| compound | symmetry | observed | theory | remark | calculated band gap [eV] |
|---|---|---|---|---|---|
| LiGa2TaN4 | Pc | - | r²SCAN | - | 3.50 |
| Sc2O2Te | P21/m | - | HSE06 | - | 1.81 |
| CuZn2GaS4 | I-4 | - | DD-r²SCANH with spin-orbit coupling | - | 2.86 |
| LiSm3SiSe3S4 | P63 | - | HSE06 | 4f levels left out | 2.36 |
| CdGeN2 | I-42d | - | HSE06 | - | 2.05 |
| La2GaN3 | C2/c | - | DD-r²SCANH with spin-orbit coupling | - | 2.84 |
| magnesium thioaluminate | R-3m | MgAl2S4 (Pnma): band gap = 4.14 eV (single crystal, 300 K, optical energy gap) | HSE06 | - | 3.00 |
| Tl3SbS3 | R3m | band gap = 1.48 eV (direct) | DD-RSH-CAM with spin-orbit coupling | - | 1.65 |
| ordered WGe0.5Si1.5 | P4mm | - | r²SCAN | - | 0.00 |
| SiO2 | I-42d | SiO2 (phase not stated): band gap = 8.8 eV | HSE06 | - | 7.71 |
| La2O3 | Cmc21 | La2O3 (P-3m1): band gap = 5.4 eV (single crystal, optical absorption edge) | HSE06 | - | 5.15 |
| La5Mg3N7 | P63/mmc | - | r²SCAN | - | 0.50 |
| zinc selenide | P42/mnm | ZnSe (F-43m): band gap = 2.67 eV (300 K, direct) | HSE06 | - | 2.61 |
| Th5SnO12 | Pca21 | - | HSE06 | - | 4.08 |
| CoAl(BO3)2 | R-3 | - | HSEsol | - | 4.23 |
| ZnBeTe2 | P-4m2 | - | DD-r²SCANH with spin-orbit coupling | - | 2.49 |